Formula, Symmetry, Case, Method, Remark, Theoretical band gap [eV], experiment
Mn4AlC2As, "P-6m2, #187", -, HISS, -, 0.00, -
BaPt2Ga2, -, "(100) film, about 9 Å thick", DFT-HSE06, -, 0.00, -
ordered HgSe0.5Te0.5, "Pmn21, #31", "(110) surface plane, 12.0 Å thick film", DFT-HSE06, "doubtful: the cells may differ in a second way, such as a distortion that only some of them made, so their differences needn't come from the stated change", 1.78, -
VOF3, "P21/c, #14", "2D sheet, 1 layer thick", DFT-r2SCAN, -, 3.88, -
Rb3TaS2Se2, "Fmm2, #42", -, DFT-HSE06, -, 3.28, -
PbGe2F6, "C2/m, #12", -, DFT-r2SCAN, -, 3.64, -
CsTl2NbSe4, "I-42m, #121", -, SOGGA11-X, -, 4.56, -
ScAgZn2, "F-43m, #216", -, DFT-r2SCAN, -, 0.00, -
Ti5Mn4Co, "P4/mmm, #123", "(110) surface plane, 4.2 Å thick film", r2SCAN+rVV10, doubtful, 0.00, -
Ta4Rh, "I4/m, #87", "(110) surface plane, 15.1 Å thick film", HSE12+SOC, -, 0.00, -
Y5HfP6, "C2/m, #12", -, DFT-r2SCAN, -, 0.00, -
Sr3Ca3Ga4P8, C2, -, DFT (LDA), -, 0.93, -
Fe2Ir5Ni2, -, "(001)-oriented film, about 11 Å thick, orientation given in the ordered crystal's axes, with manganese in place of the outermost iron", DFT-r2SCAN, -, 0.00, -
SrNiCu2, "R-3m, #166", -, r2SCAN+rVV10, -, 0.00, -
Zr6N5, "C2/m, #12", -, HISS, -, 0.00, -
URuB4, "Cmmm, #65", "(010) surface plane, 9.3 Å thick film", DFT-r2SCAN, -, 0.00, -
Zr4VN4, "I4/m, #87", "(101) surface plane, 7.6 Å thick film", r2SCAN+rVV10, -, 0.00, -
NaSi5Ge, "Cmc21, #36", -, DFT-PBEsol, -, 0.00, -
TaNb5Mo6, "Immm, #71", -, DFT-HSE06, -, 0.00, -
Zr2Ir6B, Fm-3m, -, DFT-HSE06, -, 0.00, -
LaTl5S4, "C2/m, #12", -, GW (G₀W₀@PBEsol), -, 1.25, -
MgSc6Sn, "P-6m2, #187", -, HISS, -, 0.00, -
Au3Al2, "Pnma, #62", "(100) surface plane, 17.9 Å thick film", HSEsol, -, 0.00, -
MgIrP, "Pnma, #62", -, DFT-HSE06, -, 0.00, -
VPt7, "I4/mmm, #139", "(100) surface plane, 5.8 Å thick film", DFT-PBEsol, -, 0.00, -
Ba6Sr8Ca, R-3, "(0001) surface, 8.5 Å film", sX-LDA, -, 0.00, -
BaIr2As2, "I4/mmm, #139", "(100) surface plane, 8.1 Å thick film", HISS+SOC, -, 0.00, -
YScNi2Zn, "Imm2, #44", "(010) surface plane, 10.4 Å thick film", DFT-HSE06, -, 0.00, -
Na2Li2PbSb2, -, "(10-11)-oriented film, about 8 Å thick, orientation given in the ordered crystal's axes, with indium in place of the outermost lithium", DFT-r2SCAN, -, 0.65, -
Th2NSbO, I-4m2, -, DFT-HSE06, -, 1.01, -
VPO5, "P4/nmm, #129", -, HISS, -, 3.87, -
SnSe, "I4/m, #87", "(100) surface plane, 11.4 Å thick film", DFT-HSE06, -, 1.80, "bulk SnSe (orthorhombic alpha-SnSe, Pnma): band gap = 0.96 eV (single crystal, 300 K)"